Simulation summary

Crystal, Symmetry, System, experiment, Theory, Result
Pb2ZrTiO6, Pmm2, -, -, PBEsol, lattice parameter a 4.008 angstrom; unit-cell parameter b 7.933 angstrom; unit cell dimension c 4.274 angstrom; density 7.937 g/cc; nearest-neighbor distance averaged over all atoms 2.033 angstrom; shortest Zr nearest-neighbour distance 1.963 angstrom
KInP2S7, C2, +1.5% biaxial strain in the (010) plane, "KInP2S7 (C2): a = 8.751, b = 9.969 Å (X-ray diffraction, on the paper's own axes); unstrained KInP2S7 (phase not stated): density = 2.686 g/cm³ (single crystal, calculated from X-ray cell)", r²SCAN, lattice parameter a 8.924 angstrom; unit-cell parameter b 10.00 angstrom; unit cell dimension c 6.526 angstrom; density 2.541 g/cc; nearest-neighbor distance averaged over all atoms 2.209 angstrom; shortest P nearest-neighbour distance 2.009 angstrom
LiPSe₂, "Cc, no. 9", +0.8% biaxial strain in the (100) plane, -, PBE, lattice parameter a 12.31 angstrom; unit-cell parameter b 5.614 angstrom; unit cell dimension c 5.579 angstrom; density 3.646 g/cc; nearest-neighbor distance averaged over all atoms 2.403 angstrom; shortest P nearest-neighbour distance 2.238 angstrom
Al4P3As, Amm2, -1% biaxial strain in the (001) plane, -, PBE, lattice parameter a 3.893 angstrom; unit-cell parameter b 7.786 angstrom; unit cell dimension c 11.23 angstrom; density 2.691 g/cc; nearest-neighbor distance averaged over all atoms 2.387 angstrom; shortest Al nearest-neighbour distance 2.372 angstrom